DFT results

At the r²SCAN+U level, TaVO4 (I41md) shows an energy of formation of -2.96 eV per atom.
At the r²SCAN+rVV10 level, NaBa3TaS6 (#167) shows an energy of formation of -1.99 eV per atom.
According to r²SCAN+rVV10, CsMgI3 (P63/mmc) has an energy of formation of -1.48 eV per atom.
At the r2SCAN meta-GGA level, ErPd3S4 (#223) shows an energy of formation of -1.03 eV per atom.
At the r2SCAN meta-GGA level, Mg4IrPdSi2 (#187) shows an energy of formation of -0.56 eV per atom.
According to r2SCAN meta-GGA, Ga2Se2S (#9) has an energy of formation of -0.74 eV per atom.
At the r²SCAN+rVV10 level, ordered Hg0.25Cd0.75S (#215) shows an energy of formation of -0.64 eV per atom.
At the r²SCAN+rVV10 level, Ca6Se5S (#12) shows an energy of formation of -2.36 eV per atom.
According to r2SCAN meta-GGA, Al2SiO4F2 (#62) has an energy of formation of -3.43 eV per atom. Experimentally, it has a formation enthalpy of -3084 kJ/mol, or -3.552 eV/atom (topaz, powder, 298.15 K, oxide-melt solution calorimetry with ancillary data).
At the r2SCAN meta-GGA level, huntite-type ErAl3(BO3)4 shows an energy of formation of -3.09 eV per atom.
According to r2SCAN meta-GGA, Zr2TlC (P63/mmc) has an energy of formation of -0.75 eV per atom.
According to r2SCAN meta-GGA, Bi3GaO6 (#36) has an energy of formation of -1.43 eV per atom.
According to r2SCAN meta-GGA, Fe2SeS3 (Pm) has an energy of formation of -0.44 eV per atom.
According to r²SCAN+rVV10, BaAg2GeSe3S (#1) has an energy of formation of -0.86 eV per atom.
At the r2SCAN meta-GGA level, Zr4O5N2 (#108) shows an energy of formation of -3.13 eV per atom.
At the r2SCAN meta-GGA level, CaCuSF (#129) shows an energy of formation of -2.29 eV per atom.
At the r2SCAN meta-GGA level, RbSr(CO3)F (#187) shows an energy of formation of -2.60 eV per atom.
According to r2SCAN meta-GGA, LaSnSbO6 (#149) has an energy of formation of -2.35 eV per atom.
At the r2SCAN meta-GGA level, La3MoN5 (#140) shows an energy of formation of -1.39 eV per atom.
According to r²SCAN+rVV10, chalcopyrite LiGaTe2 (#122) has an energy of formation of -0.72 eV per atom.
According to r2SCAN meta-GGA, Ca2Cu2HfS5 (#12) has an energy of formation of -1.58 eV per atom.
At the r²SCAN+rVV10 level, Ca3PCl3 (#221) shows an energy of formation of -2.37 eV per atom.
According to r2SCAN meta-GGA, Lu2MoO6 (#121) has an energy of formation of -3.10 eV per atom.
According to r²SCAN+rVV10, BaCaAgBi (#216) has an energy of formation of -0.69 eV per atom.